{"formula": "CuB2O4", "sg": "I-42d", "xc": "PBE", "remark": "of the electrons alone, at long wavelengths", "refractive index": 2.24, "birefringence": 0.186, "measured": "refractive index = 1.75 (at 589 nm), size of the birefringence = 0.0031 (at 800 nm, 293 K, static birefringence at the 1.55 eV probe energy)"}